Calculated properties

rVV10 predicts that Cl-site O (OCl) (site 1 of 2) in trigonal Bi₂STeCl₂ [P3m1] (substitution level 1/8) (remark: doubtful: the moment doesn't fit the electron count, so bands are partly filled on this k-mesh) has a calculated largest energy gap near the Fermi level of 0.395 eV and a calculated E_LUMO − E_HOMO of 0.000 eV.

HSE06 gives a neutral O vacancy (site 3 of 6) in Cd3InAlO6 [R3m] (33-atom cell) a calculated largest energy gap near the Fermi level of 0.229 eV and a calculated E_LUMO − E_HOMO of 0.229 eV.

HSE06 predicts that neutral interstitial H (Hᵢ) in orthorhombic ZnSnSe₂ [Pmmn] (32 atoms per supercell) has a calculated largest energy gap near the Fermi level of 0.370 eV and a calculated E_LUMO − E_HOMO of 0.000 eV.

PBEsol gives Bi substituting for Sn in a sheet of HfSn2S6 (1 in 8) a calculated largest energy gap near the Fermi level of 0.578 eV and a calculated E_LUMO − E_HOMO of 0.000 eV.

GW (G0W0@PBEsol) predicts that Hf2Sn2S5Se3 [Pm] has a calculated largest energy gap near the Fermi level of 1.265 eV and a calculated E_LUMO − E_HOMO of 1.265 eV.

HSE06 gives tetragonal Li₅PS [P4/mmm] a calculated largest energy gap near the Fermi level of 2.115 eV and a calculated E_LUMO − E_HOMO of 2.115 eV.

HSE06 gives Zn-site Ga (GaZn) (site 1 of 2) in trigonal ZnCd₃S₄ [P3m1] (substitution level 1/6) (remark: doubtful: the k-mesh, or the interpolation on it, may be too coarse) a calculated largest energy gap near the Fermi level of 1.294 eV.

HSE03 predicts that Pb substituting for Sn in a sheet of ZrTi2Sn2Se10 (1 in 6) has a calculated largest energy gap near the Fermi level of 0.552 eV and a calculated E_LUMO − E_HOMO of 0.552 eV.

PBEsol gives O-site H (HO) in scheelite-type strontium molybdate [I4₁/a] (12.5% H doping) a calculated largest energy gap near the Fermi level of 2.886 eV and a calculated E_LUMO − E_HOMO of 0.420 eV.

rVV10 predicts that a neutral Ga antisite on the Al site (GaAl) in trigonal AlGa₃Se₂S₂ [P3m1] (32 atoms per supercell) has a calculated largest energy gap near the Fermi level of 0.867 eV and a calculated E_LUMO − E_HOMO of 0.867 eV.

RS-DDH gives C substituting for Si (site 6 of 9) in Si [P21/m] (1 in 36) a calculated largest energy gap near the Fermi level of 0.861 eV and a calculated E_LUMO − E_HOMO of 0.861 eV. As measured, undoped Si (Fd-3m) has a band gap of 1.11 eV (300 K).

PBE0 predicts that Mg-site Co (CoMg) in monoclinic magnesium tungstate (substitution level 1/8) has a calculated largest energy gap near the Fermi level of 4.839 eV, a calculated E_LUMO − E_HOMO of 4.839 eV, a total spin moment per cell of 3 μB and a largest on-site spin moment of 2.705 μB. In experiments on MgWO4 (P2/c), the optical gap is 4.17 eV (at an unstated temperature, by ultraviolet–visible spectroscopy, on a sample made by solid-state reaction).

MS-B86bl gives a neutral O vacancy (2-fold site) in RbNaTa2O6 [P4/mmm] (30-atom cell) (remark: doubtful: the moment doesn't fit the electron count, so bands are partly filled on this k-mesh) a calculated largest energy gap near the Fermi level of 1.562 eV and a calculated E_LUMO − E_HOMO of 0.000 eV.

HSE12 predicts that a neutral Sn antisite on the Pb site (SnPb) (site 2 of 3) in tetragonal SnPb₃Se₂Te₂ [P4mm] (32 atoms per supercell) has a calculated largest energy gap near the Fermi level of 0.387 eV and a calculated E_LUMO − E_HOMO of 0.387 eV.

HSE06@PBE gives a neutral Se vacancy in Tl3AsSe3 [R3m] (28-atom cell) a calculated largest energy gap near the Fermi level of 0.566 eV and a calculated E_LUMO − E_HOMO of 0.518 eV. As measured, undoped Tl3AsSe3 (R3m) has a band gap of 1.3 eV.

evGW0@r2SCAN gives S substituting for Cl in CaYO2Cl [C2/m] (1 in 6) a calculated largest energy gap near the Fermi level of 3.429 eV and a calculated E_LUMO − E_HOMO of 2.404 eV.

r2SCAN+rVV10 predicts that an atomically thin sheet of TiHf₃S₄Se₄ has a calculated largest energy gap near the Fermi level of 0.582 eV and a calculated E_LUMO − E_HOMO of 0.582 eV.

r2SCAN gives Ge-site Ni (NiGe) in wurtzite-derived magnesium germanium nitride (substitution level 1/8) a calculated largest energy gap near the Fermi level of 1.227 eV and a calculated E_LUMO − E_HOMO of 0.177 eV. Experiment gives MgGeN2 (Pna21) a band gap of 4.28 eV (film, optical transmittance).

LDA gives Ga-site Ru (RuGa) in gallium arsenide (substitution level 1/16) a calculated largest energy gap near the Fermi level of 0.350 eV and a calculated E_LUMO − E_HOMO of 0.000 eV. Experimentally, undoped GaAs (cubic, F-43m) has a band gap of 1.42 eV (direct).

HSE06 predicts that a neutral Sn monovacancy (VSn) in monoclinic Sn₂CdMg₃O₈ [C2/m] (28 atoms per supercell) has a calculated largest energy gap near the Fermi level of 1.269 eV, a calculated E_LUMO − E_HOMO of 0.000 eV, a total spin moment per cell of 4 μB and a largest on-site spin moment of 0.802 μB.

PBEsol predicts that a neutral Hg-on-Te antisite (next to 1 Hg and 3 Mg) in HgMgTe2 [R3m] (28-atom cell) has a calculated largest energy gap near the Fermi level of 0.436 eV and a calculated E_LUMO − E_HOMO of 0.436 eV.

HSE06 predicts that orthorhombic SnCa₂Se₄ [Pbam] (remark: doubtful) has a calculated largest energy gap near the Fermi level of 0.956 eV.

r2SCAN predicts that a neutral S-on-P antisite in KNa2PO3S [Cm] (32-atom cell) (remark: doubtful) has a calculated largest energy gap near the Fermi level of 1.672 eV.

HSE06 predicts that orthorhombic NiBaO₂ [Cmcm] has a calculated largest energy gap near the Fermi level of 2.787 eV and a calculated E_LUMO − E_HOMO of 2.787 eV.